First-principles data

Mg2Cd3Se2Te3 (Imm2), (100) surface, 6.7 Å film by HISS (remark: doubtful: the cells may differ in a second way, such as a distortion that only some of them made, so their differences needn't come from the stated change) → theoretical band gap 2.6 eV
Li3AgHg2Si2Se8 (P1) by DFT-HSE06 → theoretical band gap 1.9 eV
ordered HfCuSn₀.₅Si₀.₅As (P4̄m2, no. 115) by PBEsol+SOC → theoretical band gap 0.0 eV
ZnSiO₃ (R3m, no. 160), (112̄0) surface plane, 6.3-Å-thick slab by DFT-HSE06 → theoretical band gap 4.6 eV
Ge₄N₄SO (Cm, no. 8) by DD-RSH-CAM → theoretical band gap 4.9 eV
beta-TeO₃, (101̄0) surface plane, 5.7-Å-thick slab by DFT-HSE06 → theoretical band gap 2.5 eV [experiment: bulk TeO3 (VF3-type rhombohedral (phase I, beta-TeO3), R-3c): band gap = 3.25 eV (powder)]
Tl₂CdGeS₄ (I4̄2m, no. 121), (001) surface plane, 16.2-Å-thick slab by DFT-HSE06 → theoretical band gap 0.3 eV
BaMgAu₂, (112̄0) slab, thickness t ≈ 14 Å (ordered-cell indices), Ag substitution at the outermost Au sites by DFT-r2SCAN → theoretical band gap 0.0 eV
Rb₂TeSe₂ (Cmc2₁, no. 36), (110) surface plane, 19.0-Å-thick slab by DFT-PBEsol → theoretical band gap 0.8 eV
In₂SbBi (I4̄2d, no. 122), (110) surface plane, 9.4-Å-thick slab by DFT (LDA) → theoretical band gap 0.5 eV
SnHg₃Se₄ (I4̄2m, no. 121), (100) surface plane, 12.5-Å-thick slab by WC → theoretical band gap 0.5 eV
Co₃PtNi₂ (P3m1, no. 156), (112̄0) surface plane, 7.7-Å-thick slab by HSEsol → theoretical band gap 0.0 eV
Nb₂PdSi₂ (P4/mbm, no. 127) by HISS → theoretical band gap 0.0 eV
Ca₂CdI₆ (C2/m, no. 12), 2D slab, 1L by HSE06+D3 → theoretical band gap 3.9 eV
VNi₅ (C2/m, no. 12), (110) surface plane, 9.4-Å-thick slab by DFT-HSE06 → theoretical band gap 0.0 eV
Co₂Al₃ (R3̄m, no. 166), (101̄1) surface plane, 7.1-Å-thick slab by HSE12 → theoretical band gap 0.0 eV
TiNb₂Mo₆ (P1̄, no. 2), (001) surface plane, 15.1-Å-thick slab by HISS → theoretical band gap 0.0 eV
CsMo3Te3 (P63/m) by MS-PBEl → theoretical band gap 0.0 eV
FePTe (P21/c) by DFT-HSE06 → theoretical band gap 1.7 eV
Ta4VMo, (110) film, about 9 Å thick, with Nb for the outermost V by DFT-HSE06 → theoretical band gap 0.0 eV
VRu, (110) slab, film thickness ~13 Å by PBEsol+DMFT → theoretical band gap 0.0 eV
LaY₂ScO₆ (Cm, no. 8) by DFT-HSE06 → theoretical band gap 5.1 eV
Zr₃Au₂In (P4/mmm, no. 123), (110) surface plane, 8.7-Å-thick slab by DFT-HSE06 → theoretical band gap 0.0 eV
ordered Ta₀.₂₅Nb₀.₇₅Mo (P2/m, no. 10) by SG4 → theoretical band gap 0.0 eV